Q: What does PET-OMat-S (machine-learned potential) give for orthorhombic CoPtPdRu (Pmmm) (remark: without LO-TO splitting)?
A: The highest-frequency Γ mode without LO–TO splitting is 217 1/cm.

Task: estimate the DFT (PBEsol) result for 1T-PdTe2 (-2% biaxial strain in the (0001) plane).
Answer: lattice parameter along the a axis 3.958 Å, lattice parameter c 5.198 Å, theoretical density 8.515 g/cm^3, average distance from each atom to its closest neighbor 2.683 Å, min. Pd–1NN distance 2.683 Å and longest center-to-vertex distance in the Pd coordination polyhedron 2.683 Å
As measured, unstrained PdTe2 (Cd(OH)2 (C6) type, P-3m1) has a density of 8.3 g/cm³ (single crystal, X-ray density). As measured, unstrained PdTe2 (P-3m1) has a = 4.03, c = 5.12 Å.

Q: What does DFT-LDA give for monoclinic HfSnO4 (P21/m)?
A: The hole eff. mass (directional harmonic avg.) is 1.875 mₑ.

Q: What does GFN1-xTB (tight binding) give for alpha-TiO (-3% biaxial strain in the (001) plane) (remark: doubtful: it relaxed to a cell whose proportions differ from the given one's by over 8%)?
A: The electronic density of states near the Fermi level (within about 0.2 eV) is 1.301 states/eV per atom, the energy relative to the unstrained structure is 12.58 meV/atom and the direction-averaged in-plane stress σip (positive for tension) is -6.363 GPa.

Q: What does DFT (PBE) give for monoclinic ordered Mg0.25Cd0.25Zn0.5O (Pm) (+1% biaxial strain in the (100) plane)?
A: The effective mass of electrons is 0.16 mₑ.

Task: estimate the rev-vdW-DF2 result for trigonal TaWSe2Te2 (P3m1) (+3% biaxial strain in the (0001) plane, other dimensions held).
Answer: average distance from each atom to its closest neighbor 2.667 Å, min. W–1NN distance 2.601 Å and longest center-to-vertex distance in the W coordination polyhedron 2.759 Å

Q: What does PET-OMAD-S (machine-learned potential) give for rhombohedral In2O3 (+1% biaxial strain in the (0001) plane) (remark: without LO-TO splitting)?
A: The highest-frequency Γ mode without LO–TO splitting is 572 1/cm.
Experimentally, In2O3 (R-3c) has a highest zone-centre phonon of 590 cm⁻¹ (the highest Raman-active mode, of Eg symmetry, at room temperature, by Raman scattering, on a powder).

Q: What does DFT-LDA give for a 2D sheet of SnBiSbTe4 (+3% biaxial strain in its plane)?
A: The frequency of the lowest Γ-point optical mode (negative values denote imaginary frequencies) is 30.21 1/cm.

Task: estimate the rev-vdW-DF2 result for monoclinic H2MnO2 (C2/m).
Answer: highest spin magnetic moment among all atomic sites 4.467 Bohr magnetons
As measured, H2MnO2 (trigonal, P-3m1) has an ordered moment of 4.9 μB (for Mn, 4.2 K).

Q: What does DFT (r2SCAN) give for hexagonal Pt2Ge (P63/mmc)?
A: The volume per atom is 15.7 Å³/atom.

Q: What does BLYP give for orthorhombic ordered Zr0.5Hf0.5SiO4 (Imm2)?
A: The effective mass of electrons is 1.25 mₑ.

Task: estimate the vdW-DF-cx result for Nb2CN (C2/m).
Answer: electronic density of states near the Fermi level (within about 0.2 eV) 0.357 states/eV per atom

Task: estimate the DFT (PBE) result for orthorhombic ordered W0.75Mo0.25O3 (Pmm2).
Answer: volume per atom 14.4 Å³/atom

Task: estimate the DFT (r2SCAN) result for monoclinic BAl3N4 (Cm).
Answer: theoretical density 3.333 g/cm^3, average distance from each atom to its closest neighbor 1.721 Å, lattice parameter along the a axis 9.583 Å, b 5.954 Å, lattice parameter c 7.038 Å and interaxial angle β in the conventional cell 132.8 deg

Task: estimate the MACE-MPA-0 (machine-learned potential) result for GaSb (+1% uniaxial strain along [110]).
Answer: energy relative to the unstrained structure 0.620 meV/atom and uniaxial stress σ (positive in tension) 0.663 GPa

Task: estimate the DFT (PBEsol) result for monoclinic ordered Sc0.6Ga0.4N (C2/m) (-1.5% biaxial strain in the (001) plane).
Answer: longest center-to-vertex distance in the Ga coordination polyhedron 2.248 Å and strain perpendicular to the (001) plane 1.160 %

Q: What does vdW-DF2 give for tetragonal KCuMoN2 (P-4m2) (-1.5% uniaxial strain along [100], other dimensions held)?
A: The electronic density of states near the Fermi level (within about 0.2 eV) is 0.632 states/eV per atom, the energy relative to the unstrained structure is 1.535 meV/atom and the uniaxial stress σ (positive in tension) is -2.081 GPa.

Task: estimate the revTPSS result for Chevrel phase Mo6CaS8 (remark: doubtful).
Answer: electronic density of states near the Fermi level (within about 0.4 eV) 0.449 states/eV per atom

Task: estimate the DFT (PBE) result for HfZr2Nb2N5 (R3m) (+1.6% biaxial strain in the (0001) plane, other dimensions held).
Answer: electronic density of states near the Fermi level (within about 0.2 eV) 0.377 states/eV per atom, energy relative to the unstrained structure 10.85 meV/atom and direction-averaged in-plane stress σip (positive for tension) 8.962 GPa

Q: What does PET-OMat-S (machine-learned potential) give for monoclinic Ga6AlAs6Sb (Cm) (-1.6% biaxial strain in the (001) plane)?
A: The energy relative to the unstrained structure is 4.380 meV/atom and the direction-averaged in-plane stress σip (positive for tension) is -1.829 GPa.

Task: estimate the GLLB-SC result for cubic PbSiO3 (Pm-3m) (-1.6% biaxial strain in the (111) plane).
Answer: calculated bandgap 3.43 eV

Q: What does r²SCAN+D4 give for trigonal CuGaO2 (P3m1)?
A: The net magnetic moment μ is 0.06 μ_B/atom.

Q: What does DFT (PBEsol) give for orthorhombic MnFePtPd (Pmmm)?
A: The net magnetic moment μ is 0.00 μ_B/atom.

Q: What does WC give for tetragonal WNbC2 (P4/mmm) (on the lattice of TaNbC2)?
A: The electronic density of states near the Fermi level (within about 0.2 eV) is 0.425 states/eV per atom and the mean magnitude of the group velocity on the Fermi surface is 7.795 10⁵ m/s.

Q: What does LDA+U give for rhombohedral BiFeO3 (R3c) (+3% uniaxial strain along [0001], other dimensions held) (remark: not the ground state)?
A: The net magnetic moment μ is 1.00 μ_B/atom.
In the lab, BiFeO3 (perovskite) shows a saturation moment per atom of 0.01 μB (in a saturating field, 5 K, weak ferromagnetism of canted antiferromagnet, epitaxial film, SQUID magnetometry).

Task: estimate the PET-OMat-S (machine-learned potential) result for CaZrPt6B (P4mm).
Answer: E_form -0.85 eV/atom

Task: estimate the DFT (PBE) result for tetragonal Sc2AlN3 (I4/mmm) (+3% uniaxial strain along [110]).
Answer: volume per atom 10.8 Å³/atom

Q: What does DFT-LDA give for hcp Ag (P63/mmc) (-3% biaxial strain in the (0001) plane)?
A: The lattice parameter along the a axis is 2.749 Å, the lattice parameter c is 4.765 Å, the theoretical density is 11.49 g/cm^3, the average distance from each atom to its closest neighbor is 2.749 Å, the min. Ag–1NN distance is 2.749 Å and the longest center-to-vertex distance in the Ag coordination polyhedron is 2.863 Å.
Experimentally, unstrained Ag (P63/mmc) has a = 2.93, c = 4.79 Å (diffraction). Experimentally, unstrained Ag (cubic, Fm-3m) has a density of 10.49 g/cm³.

Q: What does r²SCAN+D3(BJ)-ATM give for orthorhombic Hf3WSi8 (Amm2) (on the lattice of Ti3WSi8)?
A: The electronic density of states near the Fermi level (within about 0.4 eV) is 0.333 states/eV per atom.

Q: What does DFT (PBEsol) give for rhombohedral Ti2CN (R-3m) (+3% biaxial strain in the (0001) plane)?
A: The volume per atom is 10.0 Å³/atom.

Task: estimate the DFT (PBEsol) result for tetragonal ThRu2Sn2 (I4/mmm).
Answer: frequency of the lowest Γ-point optical mode (negative values denote imaginary frequencies) 36.88 1/cm

Task: estimate the DFT-LDA result for a 2D sheet of WS2 (+1.5% biaxial strain in its plane).
Answer: frequency of the lowest Γ-point optical mode (negative values denote imaginary frequencies) 295.0 1/cm